MgTe in F-43m, +6.75% shear strain between [001] and [110] / DFT-PBEsol (remark: without LO-TO splitting) / top optical phonon 239 cm-1; vs experiment: unstrained MgTe (phase not stated): zone-centre TO phonon 235 cm⁻¹ (300 K, Raman spectroscopy)
silver aluminum diselenide in P6$_{3}$/mmc / DFT-r2SCAN (remark: without LO-TO splitting) / top optical phonon 392 cm-1
Cs$_{2}$PdF$_{3}$Cl in Amm2 / DFT-r2SCAN (remark: without LO-TO splitting) / top optical phonon 500 cm-1
zirconium monotelluride in P$\bar{6}$m2 / HISS (remark: without LO-TO splitting) / top optical phonon 217 cm-1
stannite-type Cu$_{2}$HgSiTe$_{4}$, +1.6% uniaxial strain along [100], other dimensions held / PET-OMat-S (machine-learned potential) (remark: without LO-TO splitting) / top optical phonon 327 cm-1
Zr$_{2}$P$_{2}$S in I4/mmm / PET-MAD-S 1.6 (machine-learned potential) (remark: without LO-TO splitting) / top optical phonon 414 cm-1
Al$_{2}$B$_{3}$P$_{4}$Sb in R3m / DFT-PBEsol (remark: without LO-TO splitting) / top optical phonon 754 cm-1
Ru$_{2}$Ag intermetallic in P$\bar{6}$m2 / DFT-PBEsol (remark: without LO-TO splitting) / top optical phonon 291 cm-1
zincblende indium(III) antimonide, +1.2% uniaxial strain along [110] / DFT-r2SCAN (remark: without LO-TO splitting) / top optical phonon 173 cm-1; vs experiment: unstrained InSb (zincblende, F-43m): highest zone-centre phonon 179.6 cm⁻¹ (300 K, polarized micro-Raman)
Er$_{3}$Sb$_{2}$Te in P$\bar{3}$m1, on the lattice of Y3Sb2Te / PET-OMat-S (machine-learned potential) (remark: without LO-TO splitting) / top optical phonon 145 cm-1
CsSnH (cesium tin hydride) in Ama2, +0.75% shear strain between [010] and [100] / DFT-PBEsol (remark: without LO-TO splitting) / top optical phonon 1522 cm-1
B$_{2}$PSb in R3m / DFT-PBEsol (remark: without LO-TO splitting) / top optical phonon 777 cm-1